Computed values

DFT-HSE06 predicts that a (100)-oriented CdZnO2 surface (#33) (14.7 Å thick film) has an electron affinity of 4.6 eV. MS1 gives V5Se4 (#87) a density of states within about 0.4 eV of the Fermi level of 0.670 states/eV per atom. DFT-PBEsol gives a neutral Al vacancy (VAl) (site 4 of 4) in YSc3Al4N8 (#8) (48-atom simulation cell) a calculated widest gap near the Fermi level of 1.069 eV and a calculated gap between filled and empty levels of 0.000 eV. DFT-HSE06 gives a slab model of the (100) surface of TiPd (~11 Å thick, outermost Pd replaced by Ni) a calculated band gap of 0.0 eV. HSEsol gives a Ge dopant on a Sn site (GeSn) (site 2 of 2) in CdSn3Se4 (#123) (1-in-12 replacement) (remark: doubtful: the cells may differ in a second way, such as a distortion that only some of them made, so their differences needn't come from the stated change) a density of states within about 0.4 eV of the Fermi level of 0.027 states/eV per atom. DFT-r2SCAN gives a vanadium dopant on a Cu site in L10 AuCu (#123) (1-in-16 replacement) a lattice constant a of 2.862 Å, a lattice constant c of 3.579 Å, a mean distance from the doped site to its 12 nearest neighbours of 2.770 Å and a change in volume per atom of 0.903 %. DFT-HSE06 gives a (001)-oriented Co4AgSe8 surface (#216) (5.0 Å thick film) a density of states within about 0.2 eV of the Fermi level of 0.459 states/eV per atom. mBEEF predicts that an isolated sheet of Sn3Pt2S10 (#12) (layer count 2) has a calculated band gap of 1.9 eV. DFT-HSE06 gives a W dopant on a Si site (WSi) in wurtzite-stannite copper zinc silicon sulfide (1-in-4 replacement) a lattice constant a of 7.420 Å, a lattice constant b of 6.496 Å, a lattice constant c of 6.181 Å, a mean distance from the doped site to its 4 nearest neighbours of 2.295 Å and a change in volume per atom of 1.612 %. HSE06+D3(BJ) predicts that Ta substituting for Hf (site 1 of 3) in Hf3Ti2Se9Te (P3m1) (1 in 9) (remark: doubtful: it includes the strain energy of another functional's geometry) has a substitution energy of 2.2 eV. DFT-r2SCAN gives ScHfBi (#129) a lattice constant a of 4.309 Å, a lattice constant c of 7.807 Å, a density of 9.908 g/cm³, a mean distance to the nearest neighbour of 3.031 Å and a mean distance from Bi to its 9 nearest neighbours of 3.083 Å. DFT-PBEsol gives a Si dopant on an As site (SiAs) in KDP-type H6AsNO4 (1-in-4 replacement) (remark: doubtful: the cell's symmetry or starting geometry may have kept it from a lower structure) a largest spin moment on one atom of 0.127 μB. DFT (LDA) predicts that NiGaAlO4 (#74) (remark: not the ground state) has a largest spin moment on one atom of 1.500 μB. DFT-PBEsol predicts that a neutral Al vacancy (VAl) (site 1 of 2) in In4GaAl2As7 (#1) (28-atom simulation cell, with respect to the elemental phases) has a formation energy of 3.5 eV. DFT-PBEsol predicts that Ta3Ti3WCo5 (#44) has a formation energy of -0.2 eV/atom. PET-MAD-S 1.6 (machine-learned potential) predicts that AgCdHgBSe4 (#82) has an elastic Debye temperature of 208.7 K. HSE03 predicts that a (100)-oriented Ag2CuPS4 surface (#82) (5.5 Å thick film) has an ionization energy of 6.0 eV. DFT-PBEsol predicts that a (110)-oriented CrRh2Te4 surface (#12) (7.5 Å thick film) has a density of states within about 0.2 eV of the Fermi level of 0.538 states/eV per atom, a spin polarisation near the Fermi level of 9.69 % and a largest spin moment on one atom of 2.948 μB. DFT-PBEsol predicts that a neutral Ba vacancy (VBa) (4-fold site) in Ba3Ga2 (#127) (30-atom simulation cell) has a density of states within about 0.4 eV of the Fermi level of 1.176 states/eV per atom. optB86b-vdW gives the (0001) surface of D024 TiPt3 (P63/mmc) (11.2 Å film) a density of states within about 0.2 eV of the Fermi level of 0.591 states/eV per atom. PBEsol+U gives a (110)-oriented Fe2Nb2O7 surface (#12) (10.0 Å thick film) (remark: doubtful: it includes the strain energy of another functional's geometry) a surface energy of -0.1 J/m2. PBEsol+D3(BJ) predicts that a (11-20)-oriented potassium bismuth sulfide surface (#164) (8.1 Å thick film) has an electron affinity of 2.5 eV. MACE-MPA-0 (machine-learned potential) predicts that a La dopant on a Mo site (LaMo) in 2H-molybdenum ditelluride (1-in-8 replacement) (remark: doubtful: it includes the strain energy of another functional's geometry) has a substitution energy of 0.0 eV. DFT-HSE06 predicts that an Au dopant on a Ge site (AuGe) in kesterite copper zinc germanium sulfide (#82) (1-in-5 replacement) has a calculated widest gap near the Fermi level of 1.351 eV and a calculated gap between filled and empty levels of 0.000 eV. In the lab, undoped Cu2ZnGeS4 (I-4) shows a band gap of 2.25 eV (single crystal, spectroscopic ellipsometry at room temperature).